formula & symmetry & case & theory & remark & highest-frequency Γ mode without LO–TO splitting [cm⁻¹] & lab value \\
\hline
Ag5Pt & Pmmm & - & MACE-MPA-0 (machine-learned potential) & without LO-TO splitting & 150 & - \\
AlGaInN₃ & P3m1, trigonal & - & r²SCAN & without LO-TO splitting & 764 & - \\
Ca3BN3 & P4/mmm & - & rev-vdW-DF2 & without LO-TO splitting & 1672 & - \\
C₄SiTa₂Ti & P3m1, trigonal & - & PBEsol & doubtful; without LO-TO splitting & 706 & - \\
zinc sulfide & P6₃mc, hexagonal & +1% uniaxial strain along [1-100] & PBEsol & without LO-TO splitting & 338 & unstrained ZnS (F-43m): highest zone-centre phonon 277.5 cm⁻¹ (16 K, Raman scattering) \\
H₆PdRb₂ & Fm3̄m, cubic & -1.6% uniaxial strain along [110] & r²SCAN & without LO-TO splitting & 1970 & - \\
CoPt & P4/nmm, tetragonal & - & r²SCAN & without LO-TO splitting & 208 & - \\
CaCd2Zn2Te5 & Imm2 & - & r²SCAN & without LO-TO splitting & 238 & - \\
CdZnGe2Bi4 & I-4 & -4.5% biaxial strain in the (001) plane, other dimensions held & r²SCAN & without LO-TO splitting & 211 & - \\
Sn3Si7 & R3m & on the lattice of Ge3Si7 & PBEsol & without LO-TO splitting & 551 & - \\
La2BiO2 & I4/mmm & +1.6% biaxial strain in the (001) plane, other dimensions held & HSE06 & without LO-TO splitting & 419 & - \\
BiCdFSr & P4/nmm, tetragonal & -1% uniaxial strain along [110] & HSE06 & without LO-TO splitting & 220 & - \\
CuGaIrPd & F4̄3m, cubic & - & r²SCAN & without LO-TO splitting & 212 & - \\
BaO₃Zn₂ & Immm, orthorhombic & - & PBEsol & without LO-TO splitting & 550 & - \\
N₂TaY & P6₃/mmc, hexagonal & - & PET-OMat-S (machine-learned potential) & without LO-TO splitting & 655 & - \\
černýite (copper cadmium tin sulfide) & - & at 6 GPa & LDA & without LO-TO splitting & 378 & - \\
B₂O₄Pd & C2/c, monoclinic & - & SevenNet-l3i5 (machine-learned potential) & without LO-TO splitting & 1033 & - \\
BrH₃Sr₂ & P3̄m1, trigonal & - & SOGGA & without LO-TO splitting & 1002 & - \\
Zr4AuSnC2 & P-6m2 & - & PBEsol & without LO-TO splitting & 556 & - \\
NbCoRuSi2 & I-4m2 & on the lattice of NbCoNiSi2 & PET-OMat-S (machine-learned potential) & without LO-TO splitting & 572 & - \\
AlBi₄In₃ & Pm, monoclinic & - & PBEsol & without LO-TO splitting & 264 & - \\
PbS₂Sn & R3̄m, rhombohedral & - & PBEsol & without LO-TO splitting & 227 & - \\
In4Ga2P5As & P3m1 & - & r²SCAN & without LO-TO splitting & 366 & - \\
SbRh3 & Pm-3m & +1.2% biaxial strain in the (001) plane & PBEsol & without LO-TO splitting & 233 & - \\
MgYPt2 & Fm-3m & - & PET-OMAD-S (machine-learned potential) & without LO-TO splitting & 245 & - \\
CsZn2BO3Cl2 & R32 & -1.5% biaxial strain in the (0001) plane, other dimensions held & PBEsol & without LO-TO splitting & 1274 & - \\
CoNi₄Zr & F4̄3m, cubic & at 2.5 GPa & PBEsol & without LO-TO splitting & 421 & - \\
Co₃Mo & I4/mmm, tetragonal & on the lattice of MoPt3 & EAM (force field) & without LO-TO splitting & 158 & - \\
Ga2Al4N5P & P3m1 & +0.75% biaxial strain in the (11-20) plane & r²SCAN & without LO-TO splitting & 800 & - \\
monoclinic wolframite-type copper tungstate & P2/c, monoclinic & +2% biaxial strain in the (010) plane & PBEsol & not the ground state; without LO-TO splitting & 875 & unstrained CuWO4 (P-1): highest zone-centre phonon 905.9 cm⁻¹ (single crystal, Raman scattering) \\
CuNb₄ & Fmmm, orthorhombic & - & PBEsol & without LO-TO splitting & 226 & - \\
BNbO₄ & F4̄3m, cubic & - & BLYP & without LO-TO splitting & 1080 & - \\